First-principles data

AsSeCl (P3m1); HSE06+D3; computed band gap: 1.8 eV
LaAu2Si2 (I4/mmm, No. 139); r²SCAN; computed band gap: 0.0 eV
Cd3ZnSTe3 (R3m, No. 160), (11-20) in-plane biaxial strain of +3%; sX-LDA; computed band gap: 0.5 eV
CoNiCu (Imm2, No. 44); HSE06 (remark: doubtful: it relaxed to a cell whose proportions differ from the given one's by over 8%); computed band gap: 0.0 eV
CsBeBrCl2 (Cc), -1.2% uniaxial strain along [100]; LDA; computed band gap: 4.8 eV
TaS (Cm, No. 8); LDA; computed band gap: 0.0 eV
SrAl2Te4 (I422), -2.25% biaxial strain in the (001) plane; rVV10; computed band gap: 1.2 eV
TiTaMnNi (F-43m, No. 216), (001) in-plane biaxial strain of +1%; HSE06; computed band gap: 0.0 eV
PbSnO3 (R-3, No. 148), at 9 GPa; rSCAN; computed band gap: 2.8 eV; vs expt.: PbSnO3 (Fd-3m) at ambient pressure: band gap 2.8 eV (powder, UV-vis diffuse reflectance)
PbSn2Te3 (P-3m1); N12; computed band gap: 0.2 eV
chalcopyrite ZnSiAs2 (I-42d), at 2 GPa; vdW-DF3-opt2; computed band gap: 1.1 eV; vs expt.: ZnSiAs2 (chalcopyrite, I-42d) at ambient pressure: band gap 1.7 eV (298 K)
DyCu4In (F-43m); HSE06; computed band gap: 0.0 eV